Simulation summary

We ran LDA on rhombohedral ZnTiH6 (space group R-3m, No. 166) (remark: doubtful: it includes the strain energy of another functional's geometry) and found that its formation energy per atom is 0.08 eV atom⁻¹. When trigonal GaAlB2P4 (space group P3m1, No. 156) is calculated with r2SCAN+D3(BJ), the calculated bandgap is 0.56 eV. When Ti2Cr2N3 (space group I4/mmm) (+4.5% shear strain between [110] and [001]) is calculated with MACE-MPA-0 (machine-learned potential), the elastic strain energy is 5.289 meV atom⁻¹ and the shear stress is 3.871 GPa. We ran r2SCAN on rhombohedral Sn2Ge5Se7 (space group R-3m, No. 166) (biaxially strained by -3% in the (0001) plane) and found that its (0001) out-of-plane strain is 2.684 %. When rhombohedral FeCo3Ni3 (space group R3m, No. 160) is calculated with BEEF-vdW, the density of states N(E) averaged over approximately EF ± 0.2 eV is 1.173 states/eV per atom, the DOS spin polarization near EF is -73.32 % and the max. atomic spin moment ms is 2.462 μB. We ran PET-OMAD-S (machine-learned potential) on A15 Nb3Ir (uniaxial [111] strain of +1%) and found that its average volume per atom is 16.8 Å³/atom. As measured, unstrained Nb3Ir (Pm-3n) has a volume of 16.89 Å³/atom (diffraction). We ran mBEEF on tetragonal HfPd6Sn (space group P4/mmm, No. 123) and found that its density of states N(E) averaged over approximately EF ± 0.2 eV is 0.176 states/eV per atom. We ran HSE06 on monoclinic calcium tellurite (space group P2_1/c, No. 14) and found that its calculated smallest direct gap is 4.962 eV. When rhombohedral V2Ti3Hf2N7 (space group R3m, No. 160) is calculated with PET-OMat-S (machine-learned potential) (remark: without LO-TO splitting), the highest Γ-point phonon frequency is 569 1/cm. When MgPdGa (space group P21/c) is calculated with r2SCAN, the average volume per atom is 17.2 Å³/atom. When orthorhombic PdAu5Ag4 (space group Cmmm, No. 65) is calculated with WC, the average volume per atom is 16.7 Å³/atom. We ran LDA on monoclinic LiPS (space group P2_1/m, No. 11) and found that its incompressibility is 39 GPa. When GaS (space group R-3m) is calculated with MN12-SX, the calculated bandgap is 2.61 eV. In experiments on GaS (3-layer polytype, R-3m), the band gap is 2.55 eV (film, room-temperature photoluminescence). When trigonal TiMo2SSe5 (space group P3m1, No. 156) is calculated with rev-vdW-DF2, the formation energy per atom is -0.72 eV atom⁻¹. When a two-dimensional crystal of indium monoselenide (+1.6% uniaxial strain along the shortest lattice vector, other dimensions fixed) is calculated with PBEsol+D3(BJ), the E_vac − E_CBM is 4.28 eV. When trigonal Ti6In2O (space group P-3m1, No. 164) (initial space group C2/m) is calculated with PBEsol, the calculated bandgap is 0.00 eV. We ran HSE06 on rhombohedral BaSnScNbO6 (space group R3m, No. 160) and found that its CBM effective mass is 0.87 m_e. We ran PBEsol on MAX-phase Mo2GaC (uniaxial [11-20] strain of -0.75%) and found that its calculated bandgap is 0.00 eV. Experiment gives unstrained Mo2GaC (P63/mmc) a band gap of 0 eV (a metal, no gap). We ran r2SCAN on tetragonal KGaGeO4 (space group I-4, No. 82) and found that its lattice constant a is 5.521 Å, its lattice constant c is 22.66 Å, its mass density is 3.541 g/cm³, its average nearest-neighbor distance ⟨dNN⟩ is 1.883 Å, its shortest bond length from Ge to its first coordination sphere is 1.721 Å and its longest Ge–X distance (X = first-shell neighbor) is 1.804 Å. When Mo3Se4Te2 (space group P3m1) is calculated with GW (G0W0 from r2SCAN), the calculated bandgap is 1.15 eV. When Sr4WSnO8 (space group P4/mmm) (+4.5% uniaxial strain along [100]) is calculated with r2SCAN, the density of states N(E) averaged over approximately EF ± 0.4 eV is 0.230 states/eV per atom, the elastic strain energy is 18.61 meV atom⁻¹ and the tension-positive uniaxial stress is 8.372 GPa. We ran SG4 on CdZnSeTe (space group R3m) (remark: without LO-TO splitting) and found that its highest Γ-point phonon frequency is 184 1/cm. When TaMnIrNi (space group Pmmm) is calculated with WC, the formation energy per atom is -0.37 eV atom⁻¹. When tetragonal Sn8Pb (space group I4/mmm, No. 139) is calculated with r2SCAN+SOC (remark: doubtful), the density of states N(E) averaged over approximately EF ± 0.2 eV is 0.477 states/eV per atom.